Computed values

CuTaWSe4 (space group Pmn21, #31) / r2SCAN meta-GGA / shear modulus 45 GPa / elastic modulus (E) 114 GPa
Zn2AlTaN4 (space group I-42m, #121) / HSE06 hybrid DFT / calculated min. direct gap 4.11 eV / theoretical density 6.84 g/cm^3 / formation energy with respect to competing phases 26 meV per atom
Hg3Cd3Zn2S8 (space group R3m, #160) / r²SCAN+rVV10 / cell volume per atom 23.7 A^3/atom
Ga4V2O11 (space group P213, #198) / HSE06 hybrid DFT / calculated min. direct gap 4.28 eV
Sc3O4 (space group Cmmm, #65) / r2SCAN meta-GGA / optical transmission window width above the lowest-energy plasmon 2.95 eV / hyperbolic window width ΔE 0.65 eV / chroma 59 / L* value 49 / a* value 38 / color coordinate b* 44
BaHg (space group Pm-3m) / r²SCAN+rVV10 / calculated band gap Eg 0.00 eV; vs experimental value: band gap 0 eV (CsCl type, a metal, no gap)
Si6As8Se3 (space group P31m) / r²SCAN+D4 / formation energy per atom -0.10 eV per atom
Sc15Ti16N32 (space group P-4m2, #115), wavelength: 633, thickness: 10 / r²SCAN, from the optical spectrum / plasma frequency ωp of the free electrons 3.52 eV
In5Te6 (space group R-3m, #166) / r²SCAN+rVV10 / theoretical density 6.63 g/cm^3 / formation energy with respect to competing phases 29 meV per atom / cohesive energy of the solid 2.97 eV per atom / Fermi-level density of states 0.34 per eV per atom
ZnGa2GeN4 (space group Cmc21, #36) / G0W0@r²SCAN (with r²SCAN's spin-orbit coupling added) / minimum vertical band gap from one-shot GW with spin-orbit coupling 3.11 eV / calculated energy of the minimum direct gap above Eg in G₀W₀ with SO coupling 0.00 eV
FeNiSi4 (space group P4/mmm, #123) / r2SCAN meta-GGA / formation energy per atom -0.29 eV per atom
ScTi2N3 (space group Immm, #71) / r2SCAN meta-GGA / bulk modulus K 266 GPa
Al4SeS5 (space group C2, #5) / HSE06 hybrid DFT / net magnetic moment μ 0.00 μB per atom
CoNiSiP (space group Pmc21, #26), spin-orbit: if heavy / r2SCAN meta-GGA / logarithmic average phonon frequency ω_log 25.3 meV / λep⟨(ħω)²⟩ in r²SCAN, including any correction for spin–orbit coupling 237 meV²
U2Mo (space group P6/mmm), (10-12) surface / r²SCAN+rVV10 / surface energy per unit area 2.66 J m⁻²
Ir2Te5 (space group P-1, #2), gap: HSE06, wavelength: 365, period: 100, width: 30, height: 150 / r²SCAN+rVV10, with independent particles / n_film(365 nm) 3.52 / imaginary refractive index k of the film at 365 nm 2.82
Al7Sn2GeSiSb7 (space group P3m1, #156) / r²SCAN+rVV10 / formation energy per atom -0.15 eV per atom
Ti2VMoC4(10-10) slab (space group P63/mmc, #194) / r2SCAN meta-GGA / surface energy per unit area 2.31 J m⁻²
AlSF (space group I-4m2) / r2SCAN meta-GGA / calculated band gap Eg 3.16 eV
SrOs3RhB4 (space group P2, #3) / Meep, on r²SCAN / wire-grid extinction ratio (ER) at λ = 365 nm 34.9 dB / transmittance of the wire-grid polariser at a wavelength of 365 nm 64 %
K3Bi2V3O12 (space group C2/c, #15) / r2SCAN meta-GGA / cell volume per atom 15.8 A^3/atom; vs experimental value: volume 15.81 Å³/atom (diffraction)
L12 trinickel silicide / r²SCAN, Reuss's bound at 300 K / bulk modulus (Reuss bound) at room temperature calculated with r²SCAN 228.2 GPa
InO(NO3) (space group P-1, #2) / TASK / calculated band gap Eg 4.08 eV
tellurium dioxide (space group Fdd2, #43) / HSE06 hybrid DFT / calculated min. direct gap 5.24 eV / theoretical density 5.38 g/cm^3 / formation energy with respect to competing phases 33 meV per atom; vs experimental value: TeO2 (alpha-TeO2 (paratellurite), P41212): smallest direct gap 3.79 eV (powder, diffuse reflectance spectroscopy); TeO2 (α (paratellurite), P41212): density 6 g/cm³ (single crystal)